TlCr (No. 227)
functional: HISS
theoretical bandgap energy: 0.00 eV

ZrP₂O₆H₂ (No. 164)
functional: HLE17
theoretical minimum direct energy gap: 4.681 eV

MgAg2Mn2O6 (R-3)
functional: HSE06
formation energy from the elements: -1.44 eV/atom

Zn₃BeTe₃S (No. 160)
functional: PET-OMAD-S (machine-learned potential)
G_VRH: 27.25 GPa
Young's modulus E in the Hill approximation: 70.43 GPa
elastic modulus C11: 98.81 GPa
elastic modulus C12: 40.32 GPa
elastic modulus C13: 30.77 GPa
elastic modulus C33: 107.0 GPa

γ-Ti₃O₅, -3.6% uniaxial strain along [100]
functional: GFN1-xTB (tight binding)
mean density of states in a window of roughly ±0.4 eV centred on E_F: 1.370 states/eV per atom
strain-induced change in total energy: 6.381 meV atom⁻¹
uniaxial normal stress (compression negative): -5.944 GPa

PtCoGeSi (No. 26), +5.4% shear strain between [001] and [100]
functional: HSE06
theoretical bandgap energy: 0.00 eV

monoclinic As₂Te₃, +1.5% shear strain between [001] and [010]
functional: SCAN+rVV10
theoretical minimum direct energy gap: 0.547 eV
expt.: unstrained As2Te3 (alpha, monoclinic, C2/m): band gap = 0.46 eV

Rh₅Ge (No. 12), at 3 GPa
functional: r²SCAN
longest Ge bond length in the first coordination shell: 2.700 angstrom
relative volume variation: -1.131 %

Mo₂AgLuO₈ (No. 164), at 15 GPa
functional: r2SCAN+SOC
cell volume per atom: 13.8 A^3/atom

rutile TiO₂
functional: r²SCAN
cell volume per atom: 10.4 A^3/atom
expt.: volume = 10.38 Å³/atom (diffraction)

PbBa₂Br₃I₃ (No. 190)
functional: PET-OMAD-S (machine-learned potential)
formation energy from the elements: -1.74 eV/atom

Ga₅P₂AsSb₂ (No. 119), on the lattice of In5P2AsSb2
functional: GGA-PBEsol
G_VRH: 26.57 GPa
Young's modulus E in the Hill approximation: 54.48 GPa
elastic modulus C11: 55.15 GPa
elastic modulus C12: -0.78 GPa
elastic modulus C13: 3.40 GPa
elastic modulus C33: 49.70 GPa

Ti5Ta4Cu (P4/mmm)
functional: MACE-MPA-0 (machine-learned potential)
compression modulus: 126 GPa

PtSSe (P63mc)
functional: RPA@r2SCAN
formation energy from the elements: -0.42 eV/atom

Co2Mg3 (P-3m1)
functional: rMS-RPBEl
mean density of states in a window of roughly ±0.2 eV centred on E_F: 0.681 states/eV per atom
spin polarization near E_F: -35.49 %
maximum spin magnetic moment on a single atom: 1.585 μB

CuNi (No. 221)
functional: GGA-PBEsol
magnetic moment per atom: 0.10 Bohr magnetons per atom